DFT results

1. Ba₃O₅Si (I4/mcm, #140), Nb-on-Si substitution (Nb_Si), 1 in every 4 substituted: DFT-PBEsol calculated width of the largest electronic gap close to EF 2.452 eV, calculated energy gap between occupied and unoccupied states 0.000 eV
2. Cs₂PdSeTe (Cm, #8): vdW-DF2 calculated width of the largest electronic gap close to EF 0.874 eV, calculated energy gap between occupied and unoccupied states 0.874 eV
3. BiK₂Rb (Fm3̄m, #225): HSEsol calculated width of the largest electronic gap close to EF 0.780 eV, calculated energy gap between occupied and unoccupied states 0.780 eV
4. Si (C2/m, #12), substitutional Al impurity (Al_Si) (site 1 of 4), 2.08% Al substitution: hybrid DFT (HSE06) calculated width of the largest electronic gap close to EF 0.677 eV, calculated energy gap between occupied and unoccupied states 0.000 eV; vs observed: undoped Si (Fd-3m): band gap 1.11 eV (300 K)
5. MgO₆V₂ (C2/m, #12), neutral interstitial O (Oᵢ), 27-atom host supercell: DD-r2SCANH calculated width of the largest electronic gap close to EF 4.814 eV, calculated energy gap between occupied and unoccupied states 4.814 eV
6. O₅SiW (C2/c, #15): DFT (r2SCAN) calculated width of the largest electronic gap close to EF 2.887 eV, calculated energy gap between occupied and unoccupied states 2.887 eV
7. 15R-CSi (R3m, #160): hybrid DFT (HSE06) calculated width of the largest electronic gap close to EF 2.865 eV, calculated energy gap between occupied and unoccupied states 2.865 eV; vs observed: band gap 3.0 eV (15R, indirect)
8. MoO₅V (P4/n, #85): HSE06+D3 calculated width of the largest electronic gap close to EF 2.473 eV, calculated energy gap between occupied and unoccupied states 2.473 eV, maximum atom-resolved spin moment 1.013 μB; vs observed: band gap 1.6 eV (photoacoustic spectroscopy), ordered moment 0.41 μB (for V, 2 K, neutron powder diffraction)
9. GaIn₂P₃ (P2₁, #4), Cd-on-In substitution (Cd_In) (site 2 of 2), 1 in every 8 substituted: mBEEF calculated width of the largest electronic gap close to EF 1.210 eV, calculated energy gap between occupied and unoccupied states 0.000 eV
10. Mg3Cd3STe5 (P3m1), Hg substituting for Cd (next to 3 S and 1 Te), 1 in 12: hybrid DFT (HSE06) calculated width of the largest electronic gap close to EF 1.190 eV, calculated energy gap between occupied and unoccupied states 1.190 eV
11. argutite (GeO₂), Te-on-Ge substitution (Te_Ge), 1 in every 16 substituted: HISS calculated width of the largest electronic gap close to EF 2.606 eV, calculated energy gap between occupied and unoccupied states 2.606 eV; vs observed: undoped GeO2 (rutile, P42/mnm): band gap 4.68 eV
12. C₅Si₄Sn (Cm, #8): HSE06@PBE calculated width of the largest electronic gap close to EF 1.860 eV, calculated energy gap between occupied and unoccupied states 1.860 eV
13. Al₆As₅Sb (R3, #146), neutral Al-site vacancy (V_Al) (site 4 of 4), 48-atom host supercell: DFT-PBEsol calculated width of the largest electronic gap close to EF 1.230 eV, calculated energy gap between occupied and unoccupied states 0.000 eV
14. SSeW (P6̄m2, #187), I-on-S substitution (I_S), 1 in every 8 substituted: HSE06+D3(BJ) calculated width of the largest electronic gap close to EF 0.806 eV, calculated energy gap between occupied and unoccupied states 0.000 eV; vs observed: SSeW (P3m1): optical gap 1.89 eV (film, 1 layer, 4 K, reflectance contrast and photoluminescence)
15. CdGa₁₁In₄S₄Se₁₂ (R3m, #160): optB86b-vdW calculated width of the largest electronic gap close to EF 0.462 eV, calculated energy gap between occupied and unoccupied states 0.000 eV
16. Cd₃O₇Zn₄ (Cm, #8), neutral Cd antisite on the Zn site (Cd_Zn) (site 1 of 4), 28-atom host supercell: hybrid DFT (HSE06) calculated width of the largest electronic gap close to EF 1.508 eV, calculated energy gap between occupied and unoccupied states 1.508 eV